DFT results

## NiCuIn₄ (P4/mmm, #123)
LDA results
formation energy from the elements: -0.13 eV atom⁻¹

## Nb4TiCN4 (P-6m2)
PBEsol results
lowest zone-center optical phonon frequency (negative if imaginary): 95.54 1/cm
basal-plane resistivity due to electron-phonon scattering at room temperature: 16.15 uOhm cm
phonon-induced electrical resistivity in the c direction at room temperature: 306.4 uOhm cm
λ_ep: 0.279
mean free path of electrons at room temperature: 7.190 nm

## SnO₂ (Cc, #9)
HSE06 results
formation energy from the elements: -1.30 eV atom⁻¹
lab value: SnO2 (tetragonal, P42/mnm): formation enthalpy = -580.7 kJ/mol (298 K)

## CuInTe₂ (I-42d, #122), -0.5% biaxial strain in the (110) plane
PBEsol+D3 results
atomic volume: 28.4 Å³/atom
lab value: unstrained CuInTe2 (I-42d): volume = 29.33 Å³/atom (diffraction)

## Ru₄Al₃Si (Pmmm, #47)
HSE06 results
elastic Debye temperature θ_D: 567.2 K

## Hf₂AlO (P6₃/mmc, #194)
PBEsol results
density of states within about 0.2 eV of the Fermi energy: 0.540 states/eV per atom
isotropic shear modulus μ (Hill approximation): 89.07 GPa
VRH Young's modulus: 225.4 GPa
C11: 274.9 GPa
C12: 78.71 GPa
C13: 123.9 GPa

## K2Mg2PAs (P4mm)
HSE06 results
theoretical bandgap energy: 2.21 eV

## Ag₃Ge (Pm-3m, #221)
r2SCAN+D3(BJ)+SOC results
density of states within about 0.2 eV of the Fermi energy: 0.317 states/eV per atom
Fermi-surface average of v_F: 10.76 10⁵ m/s